Computed values

MoSSe in P6₃mc
functional: HSE06@PBE
calculated direct gap Eg,dir: 2.124 eV

VZr₂MoN₄ in P4mm
functional: LDA
remark: doubtful: it includes the strain energy of another functional's geometry
formation energy from the elements: -1.72 eV per atom

BiRuHf in P6̄2m, pressure: 2 GPa
functional: GGA-PBE
DOS near EF (about ±0.2 eV): 0.605 states/eV per atom

MoTiSi₂ in Pmc2₁
functional: PET-MAD-S 1.6 (machine-learned potential)
average volume per atom: 14.2 Å^3/atom

Zr₂SnS₆, two-dimensional crystal
functional: GGA-PBEsol
CBM depth below vacuum: 5.93 eV

AlGa₂PAs₂ in P3m1, -2.4% strain applied along the [0001] axis
functional: GW (G0W0@LDA)
calculated Eg: 1.12 eV

ZrNbFe2 in Amm2
functional: r²SCAN
formation energy from the elements: 0.25 eV per atom

Pd₅Pt₄Fe₂Mn in Pmmm
functional: SevenNet-l3i5 (machine-learned potential)
modulus of rigidity (Hill average): 77.29 GPa
modulus of elasticity (Hill average): 203.4 GPa
νH: 0.316
polycrystalline P-wave velocity: 4.572 km s⁻¹
polycrystalline transverse sound velocity: 2.373 km s⁻¹
Debye temperature ΘD from the average sound velocity: 321.3 K

4H-GeC, P63mc starting geometry (form 2)
functional: GFN1-xTB (tight binding)
average volume per atom: 12.4 Å^3/atom

ZnCdSe₂ in P3m1
functional: PET-OMat-S (machine-learned potential)
remark: without LO-TO splitting
top zone-centre optical mode: 195 cm^-1

Ga₅AlN₆ in P6̄m2
functional: PBE+D3(BJ)
average volume per atom: 15.4 Å^3/atom

Ni₃FeGdB in P6/mmm
functional: PBE+U
largest atomic spin magnetic moment: 7.030 μ_B

Co₉Mg₅P₇ in P6̄
functional: SCAN
remark: doubtful: it includes the strain energy of another functional's geometry
formation energy from the elements: -0.54 eV per atom

Cd₃Pd in Pm3̄m
functional: GGA-PBE
C44: 38.08 GPa
νH: 0.369
polycrystalline P-wave velocity: 3.448 km s⁻¹
polycrystalline transverse sound velocity: 1.569 km s⁻¹
Debye temperature ΘD from the average sound velocity: 197.0 K

SnTiSr₂O₆ in I4/m, -0.8% strain applied along the [100] axis
functional: MACE-MPA-0 (machine-learned potential)
strain energy Es: 0.552 meV/atom
stress along the uniaxial loading direction (positive for tension): -1.719 GPa

K2NiF4-type RuSr₂O₄, (001) in-plane biaxial strain of -1.5%
functional: MACE-MPA-0 (machine-learned potential)
average volume per atom: 13.8 Å^3/atom
expt.: unstrained RuSr2O4 (I4/mmm): volume 13.56 Å³/atom (diffraction)

Pb₄S₃Se in Cmmm, (001) in-plane biaxial strain of +3%
functional: PET-OMat-S (machine-learned potential)
strain energy Es: 13.11 meV/atom
average in-plane stress (σxx + σyy)/2 (tensile > 0): 2.440 GPa

orthorhombic Ba2SiO4 in Pnma
functional: GGA-PBE
remark: doubtful: it includes the strain energy of another functional's geometry
formation energy from the elements: -2.95 eV per atom
expt.: formation enthalpy -3.375 eV/atom

GaIn₂Te₃, two-dimensional crystal, same cell size and shape as In₂GaSe₃
functional: GGA-PBE
CBM depth below vacuum: 3.69 eV

Zr₂SnPbO₆ in P4/mmm
functional: GGA-PBEsol
remark: doubtful
me*: 0.25 m0

L10 CuNi
functional: LDA
average electron speed at the Fermi level: 2.981 10⁵ m/s

Zn₃Cu₂O₅ in R3m, same cell size and shape as Cd₂Zn₃O₅
functional: GGA-PBE
magnetic moment per atom: 0.17 Bohr magnetons per atom

SnAgNa in P6₃/mmc
functional: GGA-PBE
DOS near EF (about ±0.2 eV): 0.391 states/eV per atom

Cu₃Pd₃CoMn in Pmm2
functional: GGA-PBE
magnetic moment per atom: 0.87 Bohr magnetons per atom

BP in R3̄m
functional: r2SCAN+D3(BJ)+SOC
calculated direct gap Eg,dir: 2.764 eV
expt.: BP (F-43m): smallest direct gap 4.25 eV (film, photo- and electroreflectance)

Cu₃NaO₂ in R3̄m
functional: GGA-PBEsol
lowest optical phonon frequency at Γ (imaginary shown as negative): 66.17 cm^-1

Zr₂LaNaO₆ in I4̄2m
functional: GGA-PBE
mass density: 5.301 g/cc
nearest-neighbor distance averaged over all atoms: 2.195 Å
unit-cell parameter a: 5.735 Å
lattice parameter c: 8.389 Å
shortest interatomic distance involving Zr: 2.097 Å

MoPb₂O₅ in C2/m, -1% strain applied along the [010] axis
functional: r²SCAN
first-shell O bond distance (max.): 2.312 Å
average transverse strain: 0.286 %

Al₂InP₂As in Imm2
functional: PET-MAD-S 1.6 (machine-learned potential)
average volume per atom: 22.9 Å^3/atom

hcp Pd in P63/mmc
functional: MEAM (force field)
C44: 40.24 GPa
νH: 0.376
polycrystalline P-wave velocity: 4.700 km s⁻¹
polycrystalline transverse sound velocity: 2.098 km s⁻¹
Debye temperature ΘD from the average sound velocity: 287.5 K
expt.: Pd (Fm-3m): Poisson's ratio 0.39 (polycrystal, 295 K); Pd (cubic, Fm-3m): longitudinal speed of sound 4.64 km/s (0 K); Pd (fcc, Fm-3m): transverse speed of sound 1900 m/s, or 1.9 km/s; Pd (phase not stated): Debye temperature 274 K (calorimetric, from low-temperature heat capacity)

CuBiH4 in Cmmm
functional: r²SCAN
electronic density of states at the Fermi level N(EF): 0.178 states/eV per atom

Cs2Pb2Cl3I3 in P-4m2
functional: r²SCAN
reciprocal of the direction-averaged inverse hole effective mass: 0.181 m0